Simulation summary

Na2CdCl4 [I-42d] by r2SCAN+rVV10 → volume 24.4 Å³/atom
LiCaC2N [Cm] by r2SCAN meta-GGA → volume 12.5 Å³/atom
TmPaO4 [P4/mmm] by r2SCAN meta-GGA → volume 12.5 Å³/atom
YO(OH) [R3] by GGA-PBE → volume 11.2 Å³/atom
Cs2Li4IrO6 [P-3m1] by r2SCAN meta-GGA → volume 13.2 Å³/atom
LiBaVO4 [P6_3] by r2SCAN meta-GGA → volume 15.4 Å³/atom
Cs2HgO2 [I4/mmm] by r2SCAN meta-GGA → volume 28.4 Å³/atom; vs experiment: volume 27.46 Å³/atom (diffraction)
Cr2SiO4 [C2/c] by r2SCAN+U → volume 11.3 Å³/atom; vs experiment: Cr2SiO4 (Fddd): volume 10.89 Å³/atom (diffraction)
TaNb2ReOs2 [P4/mmm], without spin polarization by r2SCAN meta-GGA → volume 16.1 Å³/atom
Sc2AsS [P4/mmm] by r2SCAN meta-GGA → volume 19.1 Å³/atom
Li6AlSi [R-3m] by GGA-PBE → volume 15.5 Å³/atom
CeIrPb [P-62m] by r2SCAN meta-GGA → volume 22.9 Å³/atom
LaPd2BiSb [P4/nmm] by r2SCAN meta-GGA → volume 23.9 Å³/atom
Sc2Ir5B3 [P4/mbm] by r2SCAN meta-GGA → volume 12.4 Å³/atom
LiCrMnGe [F-43m] by r2SCAN meta-GGA → volume 13.7 Å³/atom
LaMn3Rh4O12 [Im-3] by GGA-PBE → volume 10.8 Å³/atom
Na2LiBe3As3 [R3m] by r2SCAN+rVV10 → volume 18.1 Å³/atom
Al3RhO6 [C2] by r2SCAN+rVV10 → volume 9.0 Å³/atom
ZnAl2S4 [R3m] by r2SCANh → volume 19.7 Å³/atom; vs experiment: ZnAl2S4 (Fd-3m): volume 17.88 Å³/atom (diffraction)
YBS3 [Pna2_1] by HSE06 hybrid DFT → volume 19.2 Å³/atom
LiNH2 [Fddd] by HSE06 hybrid DFT → volume 8.1 Å³/atom; vs experiment: LiNH2 (I-4): volume 8.13 Å³/atom (diffraction)
As2O5 [C2/c] by r2SCAN meta-GGA → volume 11.4 Å³/atom; vs experiment: As2O5 (P212121): volume 12.07 Å³/atom (diffraction)
Sr3SiO3 [I-42m] by r2SCAN meta-GGA → volume 18.5 Å³/atom
Pb2GaSbO6 [Fm-3m] by r2SCAN meta-GGA → volume 12.4 Å³/atom
CaTiN2 [Pmmn] by r2SCAN+rVV10 → volume 13.2 Å³/atom; vs experiment: volume 13.41 Å³/atom (293 K, diffraction)
Cu4TiSe4 [I-42m] by r2SCAN+rVV10 → volume 19.4 Å³/atom
GdPd2O4 [I4_1/a] by r2SCAN meta-GGA → volume 12.1 Å³/atom
Li3Co4Cr3O10 [C2] by r2SCAN+U → volume 9.0 Å³/atom
Na3PO4 [I-42d] by r2SCAN meta-GGA → volume 11.7 Å³/atom
MnS2 [Fd-3m] by r2SCAN+rVV10 → volume 18.1 Å³/atom; vs experiment: MnS2 (Pa-3): volume 18.76 Å³/atom (diffraction)
CsWCl4 [Cmcm] by r2SCAN+U → volume 32.4 Å³/atom
RbSrCl3 [Cmcm] by r2SCAN+rVV10 → volume 31.3 Å³/atom